First-principles data

Task: estimate the r2SCAN+rVV10 result for ScAsS3 [P21/m, monoclinic].
Answer: ΔHf -1.1 eV per atom

Q: What does Boltzmann equation in r2SCAN, with Y's mass set to 27 give for pyrochlore Y2Ge2O7 [Fd-3m] (temperature: 300, mass of: Y, mass: 27.0)?
A: The coherence fraction κC/(κP + κC) at 300 K from r2SCAN BTE calculations with one element's mass modified is 8.37 %, the Γ_4ph/Γ_total of heat-carrying phonons at 300 K (r2SCAN, BTE, mass of one element changed) is 3.0 %, the mean free path above which phonons carry half of the heat at 300 K (Boltzmann transport equation, r²SCAN, altered mass for one element) is 37.5 nm, the κL along a at 300 K (BTE, r2SCAN, one element's mass modified) is 8.41 W/(m K), the b-axis lattice thermal conductivity at 300 K (BTE, r2SCAN) with the atomic mass of one element changed is 8.41 W/(m K) and the c-axis lattice thermal conductivity at 300 K from the Boltzmann transport equation in r2SCAN with the atomic mass of one element altered is 8.41 W/(m K).

Q: What does HSE06 give for LiMg3Be7BN8 [P3m1, trigonal]?
A: The magnetization M is 0.0 Bohr magnetons per atom.

Task: estimate the HSE06 with spin-orbit coupling where it matters, over all directions result for Mg2ZnAs2 [Fdd2, orthorhombic] (carriers: both).
Answer: me* 0.31 m0

Task: estimate the r2SCAN+rVV10, from the Fermi surface result for 2H-TaTe2 [P63/mmc].
Answer: mean plasma frequency 0.32 eV
Experiment gives TaTe2 (C2/m) a plasma energy of 2.83 eV (in the basal plane, 300 K, ab-plane reflectance).

Task: estimate the r2SCAN+rVV10 result for TlSbAsO6 [P312, trigonal].
Answer: shear elastic modulus 46 GPa and Young's modulus E 123 GPa

Q: What does r2SCAN+rVV10 give for the (1 1 0) surface plane of Ag2MgSiTe4 [I-4, tetragonal]?
A: The specific surface energy is 0.5 J m-2.

Task: estimate the r2SCAN+rVV10 result for the (1 2 3) surface plane of Cu2HgSnTe4 [I-4, tetragonal].
Answer: specific surface energy 0.5 J m-2